Computed values

According to PBE, SiZrO4 (P21) has a m_h* (harmonic average over directions) of 1.741 m_e.
According to PW91, the yttrium scandium indium nitride Y2ScInN4 (I-4m2) ((001) in-plane biaxial strain of +1.5%) (remark: doubtful) has a m_h* (harmonic average over directions) of 0.380 m_e.
At the r2SCAN level, the strontium hafnium tin oxide Sr2HfSnO6 (P4/mmm) (remark: doubtful) shows a m_h* (harmonic average over directions) of 1.348 m_e.
At the PBEsol level, the bismuth indium gallium oxide Bi2InGaO6 (P-6m2) (at 1.5 GPa) shows a m_h* (harmonic average over directions) of 1.317 m_e.
According to PBE, ordered SnS0.25Se0.75 (Pm) (uniaxial strain ∥ [001]: +2%, transverse dimensions constant) (remark: doubtful) has a m_h* (harmonic average over directions) of 0.374 m_e.
According to PBE, LiSbO2 (C2/c) (remark: doubtful) has a m_h* (harmonic average over directions) of 0.976 m_e.
At the PBEsol level, Al2B3N5 (C2) (+3% biaxial strain in the (001) plane, other dimensions held) shows a m_h* (harmonic average over directions) of 0.639 m_e, a total energy per atom referenced to zero strain of 26.88 meV atom⁻¹ and an average in-plane stress (tensile positive) of 18.34 GPa.
According to PBE, the titanium tungsten oxide TiWO5 (Pmc21) (+2% biaxial strain in (001), no Poisson relaxation) (remark: doubtful) has a m_h* (harmonic average over directions) of 4.320 m_e.
At the GFN1-xTB (tight binding) level, the tungsten sulfide WS2 (P63/mmc) (+0.75% [1-100] uniaxial strain) shows a m_h* (harmonic average over directions) of 0.629 m_e, a total energy per atom referenced to zero strain of 0.572 meV atom⁻¹ and a uniaxial stress (tension positive) of 1.419 GPa. Measurements on WS2 (single layer, P63/mmc) find a hole mass of 0.39 m_e (monolayer, film, 300 K, parabolic fit of ARPES bands).
According to LDA, B6NP5 (Cm) (shear strain of +3% between the [100] and [010] directions) has a m_h* (harmonic average over directions) of 0.324 m_e.
According to PBE, AgCu3O2 (R-3m) has a m_h* (harmonic average over directions) of 0.592 m_e.
According to r2SCAN, Ge2SiN4 (Cc) (remark: doubtful) has a m_h* (harmonic average over directions) of 1.317 m_e.
At the PBEsol level, the lithium ruthenium nitride LiRuN (P63mc) shows a m_h* (harmonic average over directions) of 0.533 m_e, a Hill-averaged shear modulus G_H of 34.66 GPa, a Hill Young's modulus E_H of 93.84 GPa, a c11 of 280.2 GPa and a c12 of 211.2 GPa.
At the PBE level, Cd6SeTe5 (P31m) (+2.4% biaxial strain in (0001), no Poisson relaxation) shows a m_h* (harmonic average over directions) of 0.125 m_e, a total energy per atom referenced to zero strain of 8.999 meV atom⁻¹ and an average in-plane stress (tensile positive) of 1.816 GPa.
At the GFN1-xTB (tight binding) level, ordered W0.2Mo0.8S2 (Cm) ((100) in-plane biaxial strain of +2%) shows a m_h* (harmonic average over directions) of 0.909 m_e, a total energy per atom referenced to zero strain of 4.735 meV atom⁻¹ and an average in-plane stress (tensile positive) of 2.111 GPa.
According to PBE, SnSi4C5 (I-4) has a m_h* (harmonic average over directions) of 0.481 m_e.